K3HSe2O8 (C2/m)
functional: r2SCAN meta-GGA
calculated density: 3.11 g cm⁻³
formation energy ΔE$_{cp}$ relative to the most competing phases: -2 meV atom⁻¹
cohesive energy: 3.71 eV per atom

hexagonal Sc$_{2}$HfSi (P6$_{3}$/mmc, hexagonal)
functional: r2SCAN meta-GGA
formation energy from the elements: -0.24 eV per atom

monoclinic Ta$_{2}$MoN$_{5}$ (C2/m, monoclinic)
functional: r2SCAN meta-GGA
total magnetic moment per atom: 0.00 Bohr magnetons per atom

Ni3Pd2Cu (P4/mmm)
functional: r2SCAN meta-GGA
calculated density: 10.22 g cm⁻³
formation energy ΔE$_{cp}$ relative to the most competing phases: 53 meV atom⁻¹
cohesive energy: 4.34 eV per atom
Fermi-level density of states: 0.95 per eV per atom

orthorhombic Cd$_{2}$TaN$_{3}$ (Cmc2$_{1}$, orthorhombic)
functional: r2SCANh
calculated minimum vertical gap between the valence and conduction bands: 2.88 eV
calculated energy gap including spin-orbit interaction: 2.18 eV
calculated density: 8.10 g cm⁻³
formation energy ΔE$_{cp}$ relative to the most competing phases: 133 meV atom⁻¹

Ti4CN3 (R-3m)
functional: r2SCAN meta-GGA
average volume per atom: 9.6 Å³ per atom

trigonal Be$_{2}$V(PO$_{4}$)$_{2}$ (P$\bar{3}$c1, trigonal)
functional: r2SCANh
r2SCANh band gap: 4.52 eV
ΔE$_{g}$ (smallest vertical gap minus band gap, r²SCANh): 0.03 eV

MgAl2S4 (P-4m2), no spin
functional: r2SCAN+rVV10
average volume per atom: 18.2 Å³ per atom
experiment: MgAl2S4 (Pnma): volume = 19.10 Å³/atom (diffraction)

monoclinic MnGeS$_{3}$ (P2$_{1}$/m, monoclinic)
functional: r2SCAN+rVV10
remark: the magnetic order is undecided
total magnetic moment per atom: 0.67 Bohr magnetons per atom

MnZr2S4 (Fd-3m)
functional: r2SCAN meta-GGA
formation energy from the elements: -1.60 eV per atom

monoclinic TiIn$_{2}$Ge (P2$_{1}$/c, monoclinic)
functional: r2SCAN meta-GGA
Fermi-level density of states: 0.45 per eV per atom

trigonal TiZnSn$_{6}$ (P3, trigonal)
functional: r2SCAN meta-GGA
average volume per atom: 29.8 Å³ per atom